Simulation summary

At the r²SCAN0 level, Ba7Ca8GeO16 (Pmn21) shows a net magnetic moment μ of 0.00 μB per atom.
At the r²SCAN+rVV10 level, GdSb8(BF4)7F36(11-1) (Pm) shows an E_surf of 0.20 J m⁻².
At the r²SCAN level, Cs8Mg32Sb3As21 (P4mm) shows a mean atomic volume of 27.8 Å^3/atom.
At the r²SCAN level, Er2Pt9Ga3(110) (Cmcm) shows a vacuum work function of 4.77 eV.
According to r²SCAN, the (110) surface of Pt3Cu2Ga2 (Ibam) has a vacuum work function of 4.53 eV.
At the r²SCAN level, Zr6NiSb2 (P-62m) shows a modulus of rigidity of 67 GPa and a Young's modulus of elasticity of 170 GPa.
At the r²SCAN level, HfTi2C3 (P-3m1) shows a density ρ of 7.85 g cm⁻³, an E_compound − E_competing phases of 43 meV per atom, a cohesive energy (E_coh) of 7.40 eV atom⁻¹ and a total density of states (TDOS) at EF of 0.13 per eV per atom.
According to r²SCAN+rVV10, MgPdTe (F-43m) has a density ρ of 6.75 g cm⁻³, a cohesive energy (E_coh) of 3.66 eV atom⁻¹ and a total density of states (TDOS) at EF of 0.032 per eV per atom.
According to r²SCAN, PbIn16Se7S16(20-1) (Cm) (remark: may be polar) has an E_surf of 0.35 J m⁻².
At the r²SCAN level, Sm3Ru4Ge13 (Pm-3n) shows an enthalpy of formation of -0.43 eV atom⁻¹.
At the r²SCAN level, Fe5Co2Ga (P4/mmm) (remark: the magnetic order is undecided) shows a net magnetic moment μ of 2.11 μB per atom.
At the HSE level, GaO(OH) (R3m) shows a calculated Eg of 5.70 eV. Experimentally, GaO(OH) (Pnma) has a band gap of 5.27 eV (film).
At the GGA-PBEsol level, ScTi5N4 (P-1) shows a net magnetic moment μ of 0.00 μB per atom.
At the r²SCAN+U level, Ba3V2O7 (I4/mmm) shows a maximum local magnetic moment of 0.76 Bohr magnetons, a net magnetization of 0.00 T and a ferromagnetic stabilization energy relative to the lowest competing magnetic order of -51 meV per magnetic atom.
At the r²SCAN+rVV10 level, BaCaSi (P63mc) shows a calculated Eg of 0.46 eV.
At the r²SCAN level, Y3Ni2Sn3 (Cmcm) shows a net magnetic moment μ of 0.00 μB per atom.
At the r²SCAN level, BaBe(PO4)F (P21/c) shows an E_compound − E_competing phases of 32 meV per atom.
According to r²SCAN+U+rVV10, Ti4F15(10-1) (P21) has an E_surf of 0.19 J m⁻².
According to HSE, KBa2NbO4(O2) (Pnma) has a calculated direct band gap of 3.90 eV and a calculated electronic band gap Eg with SOC included of 3.90 eV.
At the r²SCAN level, Hf2Sn(11-1) (C2/m) shows a vacuum work function of 4.19 eV.
According to r²SCAN, Cr2VBO6 (P-1) has an enthalpy of formation of -2.53 eV atom⁻¹.
At the HSE level, Na4Sn2Ge3O12 (R-3c) shows a calculated Eg of 4.32 eV.
At the r²SCAN level, the (010) surface of Ba4CaYW4N12 (Cmmm) shows a vacuum work function of 1.13 eV.
At the r²SCAN level, Heusler Ni2MnSb (Fm-3m) shows a mean atomic volume of 13.7 Å^3/atom. Experiment gives it a volume of 13.50 Å³/atom (diffraction).